DFT results

Calculations on Nb2IrRh in No. 123 with PBEsol yield a cell volume per atom of 15 Å^3/atom. Experiment gives BaBiSe3 (P212121) a volume of 30.14 Å³/atom (diffraction). Calculations on BaBiSe3 in No. 74 with MS-PBEl yield a cell volume per atom of 33 Å^3/atom. Experimentally, Y2GeO5 (C2/c) has a volume of 14.09 Å³/atom (300 K, diffraction). Calculations on Y2GeO5 in Cmc21 with MACE-MPA-0 (machine-learned potential) yield a cell volume per atom of 14 Å^3/atom. Calculations on chalcopyrite CuGaTe2 with r²SCAN0 yield a cell volume per atom of 27 Å^3/atom. Calculations on Fe2AlGe in No. 123 with PBEsol yield a cell volume per atom of 11 Å^3/atom. In the lab, GeS2 (I-42d) shows a volume of 22.88 Å³/atom (diffraction). With LDA, we obtain for GeS2 in No. 14 a cell volume per atom of 22 Å^3/atom. In experiments on K2ZrO3 (Pnma), the volume is 18.20 Å³/atom (diffraction). Calculations on K2ZrO3 in No. 65 with r2SCAN yield a cell volume per atom of 16 Å^3/atom. Calculations on BaBi2O4 in R-3m with vdW-DF3-opt1 yield a cell volume per atom of 18 Å^3/atom. Calculations on CaAuAs in No. 186 with AM05 yield a cell volume per atom of 22 Å^3/atom. Calculations on SrSn2Te3 in P-3m1 with TM yield a cell volume per atom of 33 Å^3/atom. Measurements on CdS (F-43m) find a volume of 24.81 Å³/atom (diffraction). With r²SCAN+D4, we obtain for NaCl-type CdS a cell volume per atom of 20 Å^3/atom. Calculations on MgZn3S2Se2 in No. 6 with HSE06 yield a cell volume per atom of 22 Å^3/atom. In experiments on TiOs (Pm-3m), the volume is 14.47 Å³/atom (diffraction). With LDA, we obtain for TiOs in R-3m a cell volume per atom of 14 Å^3/atom. Calculations on CaMgY4O8 in No. 38 with r2SCAN yield a cell volume per atom of 14 Å^3/atom. Calculations on CsKIn2Pb2 in No. 99 with r²SCAN+rVV10 yield a cell volume per atom of 37 Å^3/atom. Calculations on BaAg2HfSeS3 in No. 1 with r2SCAN yield a cell volume per atom of 26 Å^3/atom.